DFT results

Q: What does SCAN+rVV10 give for RbCu<sub>2</sub>I<sub>3</sub> (Pnma) (remark: doubtful: it includes the strain energy of another functional's geometry)?
A: The formation enthalpy is -0.84 eV atom⁻¹.

Task: estimate the WC result for a Ga<sub>V</sub> center in tetragonal LaVO<sub>4</sub> (I4<sub>1</sub>/amd) (substituted fraction x = 1/6) (remark: doubtful: it includes the strain energy of another functional's geometry).
Answer: substitution energy E<sub>sub</sub> 7.91 eV

Task: estimate the HSE06 result for TaNb2As (I-4) (remark: doubtful: it includes the strain energy of another functional's geometry).
Answer: formation enthalpy -0.55 eV atom⁻¹

Q: What does r²SCAN+SOC give for the (001) surface of Rh2Pt (I4/mmm) (11.5 Å film)?
A: The workfunction is 5.16 eV.

Task: estimate the PET-OMat-S (machine-learned potential) result for MnFeCoPd(110) surface (P4mm) (slab thickness = 3.8 Å).
Answer: surface energy 1.75 J/m^2

Q: What does HSE06 give for the (110) surface of Ba3ZnN2O (P4/mmm) (14.4 Å film)?
A: The calculated E<sub>gap</sub> is 1.26 eV.

Task: estimate the rMS-RPBEl result for an Al<sub>Fe</sub><sup>0</sup> center (site 2 of 4) in Ti<sub>3</sub>Fe<sub>8</sub>Al (P3m1) (36-atom supercell, elemental reference states) (remark: doubtful: it includes the strain energy of another functional's geometry).
Answer: formation energy E<sub>f</sub> -0.27 eV

Task: estimate the PBEsol result for an O<sub>i</sub><sup>0</sup> center in ordered Zr<sub>0.4</sub>Ti<sub>0.6</sub>C (R-3m) (calculated in a cell of 40 atoms).
Answer: density of states N(E) averaged over approximately E<sub>F</sub> ± 0.4 eV 0.178 states/eV per atom

Task: estimate the r²SCAN+D3(BJ)+SOC result for HfZr<sub>3</sub>Pd<sub>4</sub>Ge<sub>4</sub> (Pm).
Answer: formation enthalpy -0.96 eV atom⁻¹

Experimentally, bulk LiO (P63/mmc) has an optical gap of 3.0 eV (powder, 295 K, UV/Vis diffuse reflectance).
Q: What does HSE12 give for LiO(11-20) surface (P-6m2) (slab thickness = 4.7 Å)?
A: The calculated smallest direct gap is 3.917 eV.

When VTe2 (P-3m1) is measured, the work function is 4.7 eV (film, 1 layer, (001) face, 300 K, synchrotron photoemission).
Q: What does rev-vdW-DF2 give for a sheet of VTe2 (R3m) (4 layers)?
A: The workfunction is 5.20 eV.

Q: What does r²SCAN+SOC give for a Nb<sub>Ta</sub> center in Ta<sub>2</sub>Pd<sub>3</sub> (I4/mmm) (substituted fraction x = 1/10) (remark: doubtful: it includes the strain energy of another functional's geometry)?
A: The substitution energy E<sub>sub</sub> is -0.05 eV.

Q: What does PBEsol give for a W<sub>In</sub> center in L12 Pt<sub>3</sub>In (substituted fraction x = 1/8)?
A: The density of states N(E) averaged over approximately E<sub>F</sub> ± 0.4 eV is 0.563 states/eV per atom.

Q: What does PBEsol give for Sr<sub>3</sub>Al<sub>2</sub>Sn<sub>4</sub> (C2/m)?
A: The bulk modulus B is 42 GPa.

Q: What does PBEsol give for a slab cut parallel to the (100) plane of RbO<sub>2</sub> (approximately 10 Å thick, with Ba on the outermost Rb sites)?
A: The average distance from each atom to its closest neighbor is 1.810 Å, the thickness d from the bottommost to the topmost atom is 8.128 Å and the nearest-neighbor distance between a substituted site and the rest of the film is 2.549 Å.

Q: What does EV93 give for Nb<sub>4</sub>W<sub>3</sub>(010) surface (Cm) (slab thickness = 6.4 Å)?
A: The workfunction is 3.44 eV.

Q: What does MS-B86bl give for LaScPt<sub>2</sub>Zn(100) surface (I-4m2) (slab thickness = 6.1 Å)?
A: The density of states N(E) averaged over approximately E<sub>F</sub> ± 0.2 eV is 0.616 states/eV per atom.

Q: What does PBEsol give for Ca2Zn3Ge (Pmc21)?
A: The formation enthalpy is -0.42 eV atom⁻¹.

Task: estimate the PBEsol result for a v<sub>Si</sub><sup>0</sup> center (site 6 of 12) in GeSi<sub>12</sub>C<sub>3</sub> (P1) (32-atom supercell, elemental reference states) (remark: doubtful: it relaxed to a cell whose proportions differ from the given one's by over 8%).
Answer: formation energy E<sub>f</sub> 1.76 eV

Task: estimate the r²SCAN result for a neutral Al-on-As antisite (site 2 of 3) in InAl5N3As3 (Cm) (36-atom cell, from the pure elements).
Answer: formation energy E<sub>f</sub> 2.94 eV

Q: What does r²SCAN give for SrCaCo4B4 (F222)?
A: The D<sub>calc</sub> is 5.464 g/cc, the average distance from each atom to its closest neighbor is 2.154 Å, the a-axis lattice constant is 5.652 Å, the b-axis length is 8.754 Å, the c-axis lattice parameter is 9.992 Å and the average distance from B to its 4 nearest neighbors is 1.982 Å.

Q: What does PBEsol give for Nb<sub>3</sub>S<sub>4</sub> (P6<sub>3</sub>/m)?
A: The formation enthalpy is -1.27 eV atom⁻¹.

Q: What does optPBE-vdW give for Hg substituting for Zn in Ba3Au2Zn2P4 (P-3m1) (1 in 8) (remark: doubtful: it includes the strain energy of another functional's geometry)?
A: The substitution energy E<sub>sub</sub> is 0.78 eV.

Q: What does PBEsol give for MnIr<sub>2</sub>Co(100) surface (I-4m2) (slab thickness = 3.6 Å)?
A: The density of states N(E) averaged over approximately E<sub>F</sub> ± 0.2 eV is 1.418 states/eV per atom, the spin polarization around the Fermi energy is -26.76 % and the largest on-site spin moment is 3.691 μ_B.

Task: estimate the r²SCAN result for a Sb<sub>Ta</sub> center in TaO (Pm-3m) (substituted fraction x = 1/12).
Answer: a-axis lattice constant 4.246 Å, ⟨d<sub>NN</sub>⟩ (dopant site, 4-fold coordination) 2.287 Å and relative variation of the volume per atom 2.654 %

Task: estimate the r²SCAN result for a neutral Bi vacancy in Ca3Bi2Sb (P-31m) (36-atom cell, from the pure elements) (remark: doubtful).
Answer: formation energy E<sub>f</sub> 0.80 eV

In the lab, GaP (wurtzite, P63mc) shows a band gap of 2.13 eV (nanostructure, 4 K).
Task: estimate the HSE06 result for a Se<sub>Ga</sub> center in wurtzite GaP (substituted fraction x = 1/24) (remark: doubtful).
Answer: calculated largest gap near E<sub>F</sub> 0.561 eV and calculated highest occupied to lowest unoccupied eigenvalue gap 0.561 eV

Task: estimate the r²SCAN+D3(BJ)-ATM result for a Na<sub>Y</sub> center in thortveitite-type Y<sub>2</sub>Si<sub>2</sub>O<sub>7</sub> (substituted fraction x = 1/6) (remark: doubtful: it includes the strain energy of another functional's geometry).
Answer: substitution energy E<sub>sub</sub> 10.23 eV

Q: What does HISS give for ordered CdSe<sub>0.125</sub>Te<sub>0.875</sub> (R3m)?
A: The calculated largest gap near E<sub>F</sub> is 1.646 eV and the calculated highest occupied to lowest unoccupied eigenvalue gap is 1.646 eV.

Q: What does r²SCAN give for Sn substituting for Ga in LaRu2Ga2B (P4/mmm) (1 in 8)?
A: The a-axis lattice constant is 4.210 Å, the c-axis lattice parameter is 5.694 Å, the ⟨d<sub>NN</sub>⟩ (dopant site, 5-fold coordination) is 2.683 Å and the relative variation of the volume per atom is 1.770 %.

Q: What does TM give for a Mo<sub>Ti</sub><sup>0</sup> center in Ti<sub>2</sub>MoBi (P4/mmm) (32-atom supercell, elemental reference states) (remark: doubtful: it includes the strain energy of another functional's geometry)?
A: The formation energy E<sub>f</sub> is 1.26 eV.

Task: estimate the EAM (force field) result for Co<sub>2</sub>Ni<sub>3</sub>Pt<sub>5</sub>Cu<sub>6</sub> (P1).
Answer: atomic volume 12.1 Å3/atom